| compound | symmetry | case | method | remark | result | measured |
|---|---|---|---|---|---|---|
| Sc6AsSe5 | C2/m | - | r2SCAN | - | volume 20.5 Å³/atom | - |
| Ti3Bi2La2O12 | Aea2 | - | r2SCAN | - | energy of formation -3.00 eV/atom | - |
| Pd6LaTe2 | I4mm | (001) slab | r2SCAN | - | surface energy 0.37 J/m2 | - |
| Al4GeC4 | P63mc | (21-30) slab | r2SCAN | - | surface energy 1.98 J/m2 | - |
| Au6TlRb3Se5 | P-62c | - | r2SCAN+rVV10 | - | net moment 0.00 μB/atom | - |
| W2CaO6 | Pnma | - | r2SCAN | the magnetic order is undecided | net moment 0.00 μB/atom | - |
| Al5Mn2 | P63/mmc | (0001) slab, slab: large | RPBE | - | adsorption energy of H by RPBE -0.37 eV; adsorption energy of Cl by RPBE -1.75 eV; adsorption energy of H less that of Cl by RPBE 1.38 eV | - |
| Cs3PdBr5 | P4/mbm | (210) surface | r2SCAN+rVV10 | - | surface energy 0.24 J/m2 | - |
| LaSbS3 | P21/c | - | r2SCAN+rVV10 | - | density 4.61 g/cm³; energy above competing phases 36 meV/atom; cohesive energy 4.64 eV/atom | - |
| PmAg2Cd | Fm-3m | - | r2SCAN | - | volume 21.9 Å³/atom | - |
| Cr12P7 | P-6 | - | r2SCAN+rVV10 | - | energy of formation -0.43 eV/atom | - |
| Ni2Tc | Immm | (012) slab, spin polarisation off | r2SCAN | - | work function 5.14 eV | - |
| Zn5SeS4 | I-4m2 | - | the study of doping limits (r2SCAN, against HSE06's band edges) | - | n-type doping limit below the conduction-band bottom 0.11 eV; p-type doping limit above the valence-band top -0.33 eV | - |
| Zn4Cr3SbP8O28 | P1 | - | r2SCAN+U | - | largest atomic moment 3.13 μB; magnetisation 0.00 T; lead of parallel spins over the best other order -1 meV per magnetic atom | - |
| hexagonal Gd2O2S | P-3m1 | - | r2SCAN | - | volume 17.2 Å³/atom | volume 17.12 Å³/atom (diffraction) |
| orthorhombic perovskite IrCaO3 | - | (010) slab, slab: large | r2SCAN | - | adsorption energy of CO by r2SCAN -2.126 eV | - |
| Sm3GaO6 | Cmc21 | (110) surface | r2SCAN | 4f levels left out | semilocal electron affinity 1.06 eV; semilocal ionisation energy 5.37 eV | - |
| CdGaSbTe | I212121 | - | r2SCAN+rVV10 | - | energy of formation -0.28 eV/atom | - |
| PdTiZr | P4/nmm | slab: large | r2SCAN | −2.76 eV and −2.57 eV on other faces | adsorption energy of OH by r2SCAN -1.964 eV | - |
| MgTl6Cl8 | Fm-3m | - | r2SCAN | - | electronic permittivity by r2SCAN 3.61 | - |
| Cu2HgSiSeS3 | Cm | - | HSE06 with spin-orbit coupling where it matters, averaged at 300 K, over all directions | - | mean hole mass in HSE06 0.65 mₑ | - |
| LiGaGe | P63mc | - | r2SCAN | - | energy of formation -0.32 eV/atom | - |
| Zr4LaSe8 | R-3m | - | r2SCAN | - | energy of formation -1.73 eV/atom | - |
| Sr11Lu24MgO48 | Imm2 | - | HSE06 | - | calculated band gap 4.75 eV | - |